DFT results

Calculations on Ru₂GeSi [Fm-3m, cubic] with RPA@r2SCAN yield a formation energy of -0.38 eV per atom. With GW (G0W0 from HSE06), we obtain for tungsten ditelluride [R3m, rhombohedral] a computed energy band gap of 1.35 eV. Experimentally, WTe2 (Pmn21) has a band gap of 0.07 eV (nanostructure, 1 layer, micro-focus laser ARPES at 30-40 K).